First-principles data

Calculations on a Sb dopant on a Ta site in trirutile MgTa2O6 (substitution level 1/8) with HISS yield a calculated largest Eg near the Fermi energy of 5.456 eV and a calculated energy gap between occupied and unoccupied states of 5.456 eV. As measured, MgTa2O6 (P42/mnm) has an optical gap of 4.28 eV (at an unstated temperature, from the absorption edge in transmission, on a single crystal). Calculations on a Hg dopant on a Zn site in orthorhombic SrZn2O3 [Immm, No. 71] (substitution level 1/18) with HSE06 yield a calculated largest Eg near the Fermi energy of 2.575 eV and a calculated energy gap between occupied and unoccupied states of 2.575 eV. With HSE06, we obtain for a Sb dopant on a Te site (next to 1 Hg and 3 Zn) in trigonal HgZn3SeTe3 [P3m1, No. 156] (substitution level 1/12) a calculated largest Eg near the Fermi energy of 0.641 eV and a calculated energy gap between occupied and unoccupied states of 0.000 eV. Calculations on a neutral In vacancy (site 5 of 5) in monoclinic In5P2As3 [Cm, No. 8] (periodic cell with 30 atoms) with PBE0-1/3 (remark: doubtful) yield a calculated largest Eg near the Fermi energy of 1.228 eV, a calculated energy gap between occupied and unoccupied states of 1.228 eV and a cell spin magnetic moment of 3 μ_B. Experiment gives In5P2As3 (alloy, F-43m) a band gap of 0.79 eV (film, 77 K, photoluminescence). Calculations on cubic HoOH [F-43m, No. 216] with PBEsol yield a calculated largest Eg near the Fermi energy of 0.562 eV and a calculated energy gap between occupied and unoccupied states of 0.562 eV. With BEEF-vdW, we obtain for orthorhombic Ag3SbTe4 [Pmn2_1, No. 31] a calculated largest Eg near the Fermi energy of 0.782 eV. With PBEsol, we obtain for a neutral vanadium antisite on the Ag site in tetragonal AgVF6 [P4_2/mcm, No. 132] (periodic cell with 32 atoms) a calculated largest Eg near the Fermi energy of 0.684 eV and a calculated energy gap between occupied and unoccupied states of 0.000 eV. With HSE06, we obtain for a Se dopant on a S site (6-fold site) in orthorhombic BaMg2S3 [Immm, No. 71] (substitution level 1/27) a calculated largest Eg near the Fermi energy of 2.893 eV and a calculated energy gap between occupied and unoccupied states of 2.893 eV. With vdW-DF, we obtain for a Na dopant on a Sr site in orthorhombic Sr2SnO4 [Cmce, No. 64] (substitution level 1/8) a calculated largest Eg near the Fermi energy of 2.952 eV and a calculated energy gap between occupied and unoccupied states of 0.000 eV. When undoped Sr2SnO4 (Cmce) is measured, the optical gap is 4.6 eV (roughly, at an unstated temperature, by optical absorption). Calculations on a neutral K vacancy (12-fold site) in rhombohedral KIO3 [R3, No. 146] (periodic cell with 40 atoms) with PBEsol yield a calculated largest Eg near the Fermi energy of 2.504 eV and a calculated energy gap between occupied and unoccupied states of 0.000 eV. In experiments on undoped KIO3 (P1), the optical gap is 4.02 eV (single crystal, 298 K, optical absorption edge). Calculations on an As dopant on a Mg site in layered hexagonal MgMoN2 (substitution level 1/8) with r2SCAN yield a calculated largest Eg near the Fermi energy of 0.912 eV and a calculated energy gap between occupied and unoccupied states of 0.000 eV. Calculations on Al4PAsSb2 [Amm2] with r2SCAN0 yield a calculated largest Eg near the Fermi energy of 2.056 eV and a calculated energy gap between occupied and unoccupied states of 2.056 eV. With HSE06+D3(BJ), we obtain for a neutral Se vacancy (site 9 of 9) in Hf4SnSe9Te [Cm] (30-atom cell) a calculated largest Eg near the Fermi energy of 0.269 eV and a calculated energy gap between occupied and unoccupied states of 0.173 eV. Calculations on a neutral Se antisite on the S site (site 2 of 3) in monoclinic In8Te2Se3S3 [Pm, No. 6] (periodic cell with 32 atoms) with r2SCAN+D3(BJ) yield a calculated largest Eg near the Fermi energy of 0.950 eV and a calculated energy gap between occupied and unoccupied states of 0.950 eV. Calculations on Br substituting for O (site 2 of 4) in SiO2 [Cc] (1 in 24) with HSE06 yield a calculated largest Eg near the Fermi energy of 3.674 eV, a calculated energy gap between occupied and unoccupied states of 2.313 eV, a cell spin magnetic moment of 1 μ_B and a maximum site-projected spin moment of 0.134 μ_B. As measured, undoped SiO2 (hexagonal, P3121) has a band gap of 8.9 eV (direct). With r2SCAN, we obtain for a Ge dopant on an In site in trigonal InAl5Sb6 [P3m1, No. 156] (substitution level 1/4) (remark: doubtful: the moment doesn't fit the electron count, so bands are partly filled on this k-mesh) a calculated largest Eg near the Fermi energy of 0.354 eV and a calculated energy gap between occupied and unoccupied states of 0.000 eV. Calculations on tetragonal Pb5SSe3Te [I4mm, No. 107] with HSE06 yield a calculated largest Eg near the Fermi energy of 0.925 eV and a calculated energy gap between occupied and unoccupied states of 0.925 eV. Calculations on orthorhombic CaV2O5 [Pmmn, No. 59] with PBEsol (remark: not the ground state; doubtful) yield a calculated largest Eg near the Fermi energy of 1.823 eV. With r2SCAN, we obtain for a Sb dopant on a Te site (next to 3 Sc) in monoclinic BaScCuTe3 [P2_1/m, No. 11] (substitution level 1/18) a calculated largest Eg near the Fermi energy of 0.379 eV and a calculated energy gap between occupied and unoccupied states of 0.000 eV. Calculations on a neutral O vacancy (site 3 of 3) in AgInSe2O8 [C2/m] (36-atom cell) with GW (G0W0 from r2SCAN) yield a calculated largest Eg near the Fermi energy of 3.887 eV and a calculated energy gap between occupied and unoccupied states of 3.887 eV. Calculations on a Sn dopant on an As site in orthorhombic Na3AlAs2 [Ibam, No. 72] (substitution level 1/16) with PBEsol yield a calculated largest Eg near the Fermi energy of 0.471 eV and a calculated energy gap between occupied and unoccupied states of 0.000 eV. Calculations on rhombohedral LiAg2BiCl6 [R3, No. 146] with r2SCAN-L yield a calculated largest Eg near the Fermi energy of 3.298 eV and a calculated energy gap between occupied and unoccupied states of 3.298 eV. With HSE06, we obtain for orthorhombic Al4As3Sb [Amm2, No. 38] a calculated largest Eg near the Fermi energy of 1.563 eV and a calculated energy gap between occupied and unoccupied states of 1.563 eV. Calculations on a neutral interstitial H atom in monoclinic Ba2CoSi2O7 [C2/c, No. 15] (periodic cell with 24 atoms) with HSE06 yield a calculated largest Eg near the Fermi energy of 2.356 eV, a calculated energy gap between occupied and unoccupied states of 2.356 eV, a cell spin magnetic moment of 5 μ_B and a maximum site-projected spin moment of 2.613 μ_B. Calculations on a Sb dopant on a Bi site in rhombohedral K2InBiBr6 [R3, No. 146] (substitution level 1/4) with HLE17 yield a calculated largest Eg near the Fermi energy of 2.217 eV and a calculated energy gap between occupied and unoccupied states of 2.217 eV. Calculations on Cu2CoCrO4 [C2/m] with HSE06 yield a calculated largest Eg near the Fermi energy of 2.623 eV, a calculated energy gap between occupied and unoccupied states of 2.623 eV and a maximum site-projected spin moment of 2.827 μ_B. With r2SCAN, we obtain for neutral interstitial Cd in trigonal CsScCdCl6 [P312, No. 149] (periodic cell with 27 atoms) a calculated largest Eg near the Fermi energy of 2.258 eV and a calculated energy gap between occupied and unoccupied states of 1.807 eV. With HSE06, we obtain for Ir substituting for Rh in CaAgRhH6 [F-43m] (1 in 4) a calculated largest Eg near the Fermi energy of 3.341 eV and a calculated energy gap between occupied and unoccupied states of 3.341 eV. Calculations on a vanadium dopant on a Zn site in ilmenite-type ZnTiO3 [R-3, No. 148] (25% V doping) with r2SCAN50 (remark: doubtful) yield a calculated largest Eg near the Fermi energy of 5.764 eV. As measured, undoped ZnTiO3 (R-3) has a band gap of 3.1 eV. Calculations on LaAuS2 [Pbcm] with vdW-DF-cx yield a calculated largest Eg near the Fermi energy of 1.283 eV and a calculated energy gap between occupied and unoccupied states of 1.283 eV. Calculations on a neutral interstitial O atom in tetragonal Ga4PAs2Sb [P-42m, No. 111] (periodic cell with 32 atoms) with mTASK yield a calculated largest Eg near the Fermi energy of 1.204 eV and a calculated energy gap between occupied and unoccupied states of 1.204 eV. With HSE06, we obtain for Ru substituting for Nb in LiNbO2 [P63/mmc] (1 in 8) a calculated largest Eg near the Fermi energy of 1.043 eV and a calculated energy gap between occupied and unoccupied states of 0.000 eV.